Formula & Symmetry & Case & lab value & Functional & Result \\
\hline
Ti4Cu2O & Fd-3m & (111) surface & - & r2SCAN & γ_surf 2.09 J/m^2 \\
Ba3GdRu2O9 & P63/mmc & - & - & PBEsol+DMFT at 600 K & minimum of the magnetic-ion character at the VBM and at the CBM (DMFT, 0 if gapless or if the gap is set by a wide band) 0.00 % \\
β-PtO2 & Pnnm & - & - & AFQMC on cohesion (against r2SCAN) & cohesive energy correction ΔE_coh from AFQMC -0.02 eV per atom \\
Mn3Fe2Si3 & P63/mcm & double counting: fixed, kelvin: 600 & - & r2SCAN+DMFT at 600 K with a fixed double counting & minimum of the magnetic-ion character at the VBM and at the CBM (DMFT, 0 if gapless or if the gap is set by a wide band) 0.00 % \\
LaIn2Bi2 & Cmcm & - & - & HSE06 with spin-orbit coupling & calculated band gap 0.00 eV \\
AlSiSe & R-3m & - & - & AFQMC on cohesion (with the RPA's size correction) & E_coh (AFQMC) 4.27 eV per atom; relative correlation contribution to the cohesive energy 36 % \\
RuB4 & Pmmn & (100) surface & - & r2SCAN & WF 5.04 eV \\
BaMgSi & P4/nmm & - & - & r2SCAN & direction-averaged CLTE at room temperature (full QHA with r2SCAN) 16.4 10⁻⁶/K; degree of cancellation of the positive thermal expansivity contribution by negative-γ phonon modes at room temperature (r2SCAN meta-GGA) 0.00 %; lowest linear thermal expansion coefficient in any direction at room temperature (r2SCAN) 13.4 10⁻⁶/K; maximum coefficient of linear thermal expansion in any direction at room temperature (r2SCAN) 16.4 10⁻⁶/K \\
brucite (magnesium dihydroxide) & - & - & volume 8.15 Å³/atom (diffraction) & the RPA on the volume (on r2SCAN's orbitals) & RPA equilibrium volume 8.08 Å3/atom \\
wurtzite zinc(II) oxide & P63mc & - & - & AFQMC on cohesion (against r2SCAN+rVV10) & cohesive energy correction ΔE_coh from AFQMC -0.13 eV per atom \\
antiperovskite Sr3SbN & Pm-3m & - & band gap 1.15 eV (powder, diffuse reflectance) & r2SCAN+rVV10 & calculated band gap 0.51 eV \\
SnVO(PO4) & P-1 & - & - & r2SCAN+U & shear modulus of elasticity 45 GPa; E 113 GPa \\